First-principles data

CSi4 (R3m) | PET-OMat-S (machine-learned potential) | volume 16.1 Å³/atom
GeC (Pmma) | r²SCAN | volume 12.2 Å³/atom
TiGe (Fm-3m) | PET-OMat-S (machine-learned potential) | volume 17.5 Å³/atom
SrCaNCl (R3m), +1.2% biaxial strain in the (0001) plane | GGA-PBEsol | volume 20.8 Å³/atom
Ca2GeO4 (P-3m1) | GGA-PBEsol | volume 13.7 Å³/atom; vs experiment: Ca2GeO4 (Pnma): volume = 14.46 Å³/atom (295 K, diffraction)
Hf3Cu4As2 (P-62m) | DFT-LDA | volume 14.7 Å³/atom
Tb2PtNi6Sn4 (R-3m) | GGA-PBE | volume 17.9 Å³/atom
BP (P63/mmc) | r2SCAN+rVV10 | volume 16.2 Å³/atom; vs experiment: BP (F-43m): volume = 11.77 Å³/atom (diffraction)
ZrSSe (P3m1) | PBE+D3(BJ) | volume 22.9 Å³/atom
TiSiO4 (Cmmm) | DFT-LDA | volume 8.9 Å³/atom
Ta3AlC2 (P63/mmc), -0.75% biaxial strain in the (0001) plane | GGA-PBE | volume 13.2 Å³/atom; vs experiment: unstrained Ta3AlC2 (P63/mmc): volume = 13.32 Å³/atom (293 K, diffraction)
InBSeF4 (F-43m) | PET-MAD-S 1.6 (machine-learned potential) | volume 13.4 Å³/atom